Calculated properties

Formula; Space group; Case; Method; Remark; Result; observed
NaNiAsO₄; R3̄; neutral O vacancy defect (Vac_O); PBEsol; -; net magnetic moment of the vacancy supercell relative to the pristine supercell 0.00 μ_B; -
InAlN₂; Pmc2₁; -; HSE06; -; calculated band gap E_g 2.56 eV; Al0.5In0.5N (alloy, wurtzite, P63mc): optical gap = 2.56 eV (film, sputtered on sapphire, degenerate n-type 10^20-10^21 cm-3, Burstein-Moss shifted)
Bi3ScO6; R-3; -; r2SCAN; -; r2SCAN high-frequency relative permittivity 5.44; -
V₂₀GaSi₄C₇; Cmm2; (102) surface; r2SCAN; -; surface energy per unit area 2.73 J/m2; -
PX-phase lead titanium oxide; -; -; HSE06 with spin-orbit coupling where it matters, at 300 K; -; m*_DOS,e (HSE06) 1.51 m₀; -
Ba₃W₂O₉; R3̄m; -; HSE06; -; calculated minimum direct band gap 4.17 eV; -
orthorhombic zinc germanium dinitride; -; (010) surface; r²SCAN+rVV10; -; surface energy per unit area 2.10 J/m2; -
ScPtAl₅; P4/mmm; (100) surface; r2SCAN; -; surface energy per unit area 1.41 J/m2; -
NdVO₃; P2₁/m; -; r²SCAN+U (on a learned potential's structures, which DFT didn't relax again where its forces were small, with any size correction from that potential's own relaxations); -; 3D migration barrier of interstitial H 0.566 eV; -
hexagonal gallium(II) telluride; P6₃/mmc; -; rev-vdW-DF2; -; atomic volume 30.9 Å³ per atom; GaTe (C2/m): volume = 29.94 Å³/atom (diffraction)
Cs₂AuBr₅; I4mm; -; r²SCAN+rVV10; -; total magnetic moment per atom 0.00 μB per atom; -
Sc₃Te; Cmcm; -; r2SCAN; -; calculated band gap E_g 0.00 eV; -
WC-type zirconium monosulfide; P6̄m2; -; r2SCAN; -; atomic volume 17.9 Å³ per atom; ZrS (P4/nmm): volume = 19.88 Å³/atom (diffraction)
Pb₇Ni₈ZrI₈O₄₈; C2; -; HSE06; the magnetic order is undecided; total magnetic moment per atom 0.00 μB per atom; -
Mg2Sn2Sb3P; C2; (110) surface; r²SCAN+rVV10; may be polar; surface energy per unit area 0.71 J/m2; -
PdSiS₃; C2/m; (401̄) surface; r²SCAN+rVV10; -; surface energy per unit area 0.17 J/m2; -
MgGeTeO₆; P3̄1c; -; r²SCAN+U, scaled to measurement; -; photoluminescence (PL) emission energy of divalent manganese from r2SCAN with a Hubbard U correction 2.04 eV; -
Ta2BS; P63/mmc; -; r2SCAN; -; "density 11.98 g cm⁻³; decomposition energy (negative if stable) 19 meV atom⁻¹; atomization energy per atom 7.21 eV/atom; electronic DOS g(E_F) 0.28 per eV per atom"; -
AuGeTe; Pmn21; (010) surface; r²SCAN+D4; -; E_vac − E_F 4.72 eV; -
Sr₃Te₄; C2/m; -; r²SCAN+rVV10; -; atomic volume 38.0 Å³ per atom; -
Zn₂GaO₂N; Cmc2₁; -; HSE06; -; "calculated minimum direct band gap 2.61 eV; density 5.79 g cm⁻³"; -
TaMo₂O₆; P4₂/mnm; -; HSE06; -; total magnetic moment per atom 0.00 μB per atom; -
LaIr₂Zn₂; I4/mmm; -; r2SCAN; -; total magnetic moment per atom 0.00 μB per atom; -
HgCd₂O₃; C2/m; -; r2SCAN; -; bulk modulus K 72 GPa; -